Simulation summary

crystal, symmetry, system, functional, volume [Å³/atom], expt.
alumotantite (aluminum tantalate), -, "biaxial ε∥ = -1.6%, (010) plane", MACE-MPA-0 (machine-learned potential), 10.1, unstrained AlTaO4 (Pbcn): volume = 10.06 Å³/atom (diffraction)
Cd3Hg2Se5, I-4m2, -1.2% biaxial strain in the (110) plane, PET-OMat-S (machine-learned potential), 30.0, -